DFT results

Crystal	Space group	System	Theory	Result	measured
In3Al2P5	I-4m2	-	HISS	computed min. direct gap 2.381 eV	In3Al2P5 (alloy, P63mc): band gap 2.23 eV (nanostructure, 300 K, photoluminescence)
AlB3N4	P-43m	at 8 GPa	GLLB-SC	computed min. direct gap 5.895 eV	-
chalcopyrite CuBSe₂	I4̄2d	(100) biaxial strain, ε = -3%	revTPSS	computed min. direct gap 1.233 eV	-
NaIrSe2	R-3m	-	DD-r²SCANH	computed min. direct gap 1.669 eV	-
monoclinic MgCd₂SeTe₂	Cm	pressurized to 8 GPa	PBEsol	computed min. direct gap 1.380 eV	-
orthorhombic Ca₂MgO₃	Immm	-	GW (G0W0@r²SCAN)	computed min. direct gap 6.428 eV	-
tetragonal Ga₂SiTe	I4̄2d	ε = +2% along [001], all other strain components zero	HSE06	computed min. direct gap 1.558 eV	-
orthorhombic HgZn₃S₂Se₂	Amm2	-	PBEsol+D3(BJ)	computed min. direct gap 0.507 eV	-
stannite Cu₂HgGeS₄	-	-1.5% uniaxial strain parallel to [110]	PBE0	computed min. direct gap 1.913 eV; energy difference ΔE with respect to the unstrained lattice 1.286 meV/atom; σ (uniaxial, tension positive) -1.358 GPa	unstrained Cu2HgGeS4 (high-temperature orthorhombic, Pmn21): band gap 1.6 eV
orthorhombic In₂BAs₂Sb	Imm2	-	GW (G0W0@r²SCAN)	computed min. direct gap 0.686 eV	-
cubic ZnTiIrGa	F4̄3m	-	HSE03	computed min. direct gap 0.999 eV	-
Cs2PtCl2Br2	Pmm2	-3% biaxial strain in the (001) plane	HISS	computed min. direct gap 4.087 eV; energy difference ΔE with respect to the unstrained lattice 5.442 meV/atom; average in-plane normal stress (+ tensile, − compressive) -0.763 GPa	-